DFT results

triclinic C20H10N2 (space group P-1, triclinic), at 1.5 GPa | rVV10 (remark: without LO-TO splitting) | maximum zone-center phonon frequency (no LO-TO splitting): 3156 cm^-1
tetragonal ordered HgSe0.5Te0.5 (space group P-4m2, tetragonal), P-4m2 order with 33% unlike pairs | r2SCAN meta-GGA | atomic volume: 32.5 Å³/atom
HfVCoSi2 (space group I-4m2) | r2SCAN meta-GGA (remark: doubtful: it relaxed to a cell whose proportions differ from the given one's by over 8%) | lowest ω_opt(Γ) (< 0 if imaginary): -68.36 cm^-1
AlB2-type YSi2, +2% uniaxial strain along [0001] | mBEEF | average DOS within approximately ±0.2 eV of the Fermi level: 0.523 states/eV per atom | average Fermi velocity: 7.245 10⁵ m/s | uniaxial stress σ (positive in tension): 2.078 GPa
Sr2CuPAs (space group Cmc21) | DFT (PBEsol) (remark: without LO-TO splitting) | maximum zone-center phonon frequency (no LO-TO splitting): 341 cm^-1
orthorhombic Zn2Hg2MgTe5 (space group Imm2, orthorhombic) | DFT (PBEsol) | directionally averaged hole effective mass (harmonic mean): 0.115 m0
trigonal Sn3Si3C4Ge2 (space group P3m1, trigonal), at 2 GPa | r²SCAN+rVV10 | atomic volume: 16.4 Å³/atom
Pb4CdS3Se2 (space group R3m) | AM05 | directionally averaged hole effective mass (harmonic mean): 0.238 m0
Ti2NbSiGe5 (space group C2) | r²SCAN+SOC | average DOS within approximately ±0.2 eV of the Fermi level: 0.315 states/eV per atom
monoclinic Zn4Cd2Sc8AlMg (space group P2/m, monoclinic) | MACE-MPA-0 (machine-learned potential) | bulk modulus K: 61 GPa
wurtzite CdTe (space group P6_3mc, hexagonal), +1.6% biaxial strain in the (10-10) plane, other dimensions held | r2SCAN meta-GGA | electron band mass: 0.09 m0 [measured: unstrained CdTe (cubic, F-43m): electron mass 0.096 m_e]
triclinic Ag2SrSiTe3Se (space group P1, triclinic) | HSE06 hybrid DFT | electron band mass: 0.36 m0
CdSb2 (space group P-3m1) | r2SCAN meta-GGA | atomic volume: 28.3 Å³/atom
orthorhombic AgCaSb (space group Pnma, orthorhombic), +1.5% biaxial strain in the (001) plane | HSE06 hybrid DFT | calculated minimum direct energy gap: 0.769 eV | median of the optical transition energies: 3.329 eV | strain-induced change in total energy: 2.830 meV atom⁻¹ | average of the two in-plane principal stresses (tension taken as positive): 1.232 GPa
tetragonal CoCrCaC2 (space group I-4m2, tetragonal), spins parallel | rVV10 | calculated band-gap energy: 0.00 eV
orthorhombic Mn2SrN3 (space group Cmcm, orthorhombic) | r2SCAN meta-GGA | average DOS within approximately ±0.4 eV of the Fermi level: 0.535 states/eV per atom
rhombohedral BiBr3 (space group R-3, rhombohedral) | HSE06+D3 | atomic volume: 37.4 Å³/atom [measured: BiBr3 (C2/m): volume 36.37 Å³/atom (diffraction)]
tetragonal Cu2BaO2 (space group I4_1/amd, tetragonal) | HSE06 hybrid DFT | calculated band-gap energy: 2.68 eV
orthorhombic PbGe2Si5 (space group Pmm2, orthorhombic), at 4 GPa | GFN1-xTB (tight binding) | calculated band-gap energy: 0.00 eV
AuCd4 (space group I4/mmm) | r2SCAN meta-GGA (remark: doubtful: the cell is unstable against strain in DFT) | c11: 42.03 GPa | c12: 82.61 GPa | c13: 58.44 GPa | c33: 71.27 GPa | c44: -22.36 GPa
tetragonal RuNb7 (space group I4/mmm, tetragonal) | GFN1-xTB (tight binding) | lowest ω_opt(Γ) (< 0 if imaginary): 74.00 cm^-1
rhombohedral Cu2Au3 (space group R-3m, rhombohedral) | HSE06 hybrid DFT (remark: doubtful: it includes the strain energy of another functional's geometry) | formation enthalpy: 0.03 eV per atom
rhombohedral Al3PO7 (space group R3m, rhombohedral) | TASK | electron band mass: 0.47 m0
tetragonal CdAuBaGe2 (space group I-4m2, tetragonal) | DFT (PBEsol) | formation enthalpy: -0.48 eV per atom